Computed values

Within HSE12, rhombohedral Mg1 S3 Se2 Zn4 (R3m, #160) is found to have a calculated E_gap of 2.89 eV. Within r2SCAN, Ca2MgPt4Al3 (P-4m2) is found to have a calculated E_gap of 0.00 eV. Within SOGGA, monoclinic Lu2 O1 S2 (P21/c, #14) is found to have a calculated E_gap of 2.60 eV. Within PBEsol, orthorhombic As2 Hg1 Sn1 (Pmn21, #31) is found to have an E − E(I-42d ordering) of 32.25 meV/atom. hexagonal Ag1 Al1 Y1 (P63/mmc, #194) was studied in PET-OMat-S (machine-learned potential), where its shear modulus (VRH average) equals 35.42 GPa, its VRH-averaged elastic modulus E equals 91.18 GPa, its C11 equals 143.6 GPa, its C12 equals 52.98 GPa, its C13 equals 48.99 GPa and its C33 equals 80.69 GPa. SrNbF6 (Fm-3m) was studied in MS2, where its calculated E_gap equals 0.00 eV. Within Stillinger-Weber (force field), rhombohedral Se4 Te1 Zn5 (R3m, #160) is found to have a V/N of 24.0 A^3/atom. trigonal Cd1 S2 Zn1 (P3m1, #156) (biaxial ε_∥ = -1%, (0001) plane) was studied in Stillinger-Weber (force field), where its strain energy E_s equals 2.162 meV/atom and its average of the two in-plane principal stresses (tension taken as positive) equals -1.570 GPa. O1-NiO2 (P-3m1, #164) was studied in r2SCAN+rVV10, where its effective mass of electrons equals 0.76 mₑ. Within vdW-DF3-opt1, tetragonal Cu4 Sn2 Sr1 (I4/mcm, #140) is found to have a V/N of 18.2 A^3/atom. IrRe3 (Pm-3m) was studied in PBEsol, where its formation energy equals -0.10 eV/atom. Sr4CuAuSb2 (P4/mmm) (on the lattice of Sr4CuAuBi2) was studied in HSE06, where its calculated E_gap equals 0.44 eV. tetragonal Be1 Hg4 Se5 (I-4, #82) (biaxial ε_∥ = -0.8%, (100) plane) was studied in SOGGA, where its strain energy E_s equals 0.608 meV/atom and its average of the two in-plane principal stresses (tension taken as positive) equals -0.474 GPa. Within r2SCAN, UGe3 (Pm-3m) is found to have a K_0 of 116 GPa. Within r2SCAN, HfZrOsCo (F-43m) is found to have a K_0 of 182 GPa. monoclinic Mo3 Ni4 O16 W1 (C2, #5) was studied in r2SCAN, where its largest atomic spin magnetic moment equals 1.647 μB. trigonal Al4 Au1 Ni1 (P3m1, #156) was studied in EAM (force field) (remark: doubtful: it relaxed to a cell whose proportions differ from the given one's by over 8%), where its V/N equals 16.0 A^3/atom. tetragonal Bi1 Li3 Se4 (I4/mmm, #139) was studied in HSE06 (remark: doubtful: it includes the strain energy of another functional's geometry), where its formation energy equals -0.65 eV/atom. Within LDA, tetragonal Sb2 U1 (P4/nmm, #129) (uniaxial [100] strain of +1.5%) is found to have a V/N of 25.2 A^3/atom. Experimentally, unstrained Sb2 U1 (P4/nmm) has a volume of 26.59 Å³/atom (diffraction). Within MS-PBEl, trigonal F6 Ni2 Pb1 (P-31m, #162) (remark: doubtful: it includes the strain energy of another functional's geometry) is found to have a formation energy of -1.99 eV/atom. Within PET-OMAD-S (machine-learned potential), Cs2ScI5 (P4/mmm) is found to have a K_0 of 9 GPa. Within PBEsol, orthorhombic Ga1 La1 Ru2 (Cmcm, #63) (fixed LaRu2Si cell) is found to have an average nearest-neighbor distance ⟨d_NN⟩ of 2.554 Å and an average of the 5 shortest interatomic distances from the Ga site of 2.451 Å. Within r2SCAN+D3(BJ), Ge3Cl8 (F-43c) (at 6 GPa) is found to have an effective mass of electrons of 1.53 mₑ. trigonal Co2 Ir1 Zr3 (P-3m1, #164) (fixed Ti3IrCo2 cell) was studied in PBEsol (remark: doubtful), where its net magnetization equals 0.04 μ_B/atom. CsBaP (F-43m) was studied in HSE06, where its V/N equals 41.7 A^3/atom. monoclinic Hf1 S3 Se3 Ti1 Zr1 (Cm, #8) was studied in PBE0, where its calculated E_gap equals 1.47 eV. Within PET-OMat-S (machine-learned potential), tetragonal Ga1 La2 Ru2 Si1 (P4mm, #99) is found to have a K_0 of 57 GPa. Within PBEsol, SbAgSe2 (R-3m) is found to have a DOS within ~0.2 eV of E_F of 0.141 states/eV per atom. monoclinic Cd1 S6 V2 (C2/m, #12) was studied in HSE06+D3(BJ), where its calculated E_gap equals 0.00 eV. Within rSCAN, cubic Ga1 Ir2 Ti1 (Fm-3m, #225) is found to have a DOS within ~0.2 eV of E_F of 1.210 states/eV per atom and an average band velocity magnitude at E_F of 1.905 10⁵ m/s. AgPtB (P-3m1) (-3% uniaxial strain along [11-20]) was studied in r2SCAN, where its cell parameter a equals 2.989 Å, its cell parameter along the c axis equals 21.20 Å, its volumetric mass density equals 13.02 g cm⁻³, its average nearest-neighbor distance ⟨d_NN⟩ equals 2.239 Å, its min. Pt–1NN distance equals 2.179 Å and its longest center-to-vertex distance in the Pt coordination polyhedron equals 2.197 Å. monoclinic Co1 Fe3 Pd4 (C2/m, #12) was studied in EAM (force field), where its shear modulus (VRH average) equals 56.82 GPa, its VRH-averaged elastic modulus E equals 154.3 GPa, its Hill-averaged Poisson ratio equals 0.358, its isotropic aggregate V_P equals 5.026 km/s, its transverse sound velocity v_t of the polycrystalline aggregate equals 2.363 km/s and its Debye temperature (elastic) equals 334.2 K.